β-PbO2 in P4_2/mnm, #136 (pressure: 3 GPa) was studied in DFT-PBEsol (remark: without LO-TO splitting), where its maximum zone-center phonon frequency (no LO-TO splitting) equals 640 cm^-1. Experimentally, PbO2 (P42/mnm) at ambient pressure has a highest zone-centre phonon of 653 cm⁻¹ (Raman).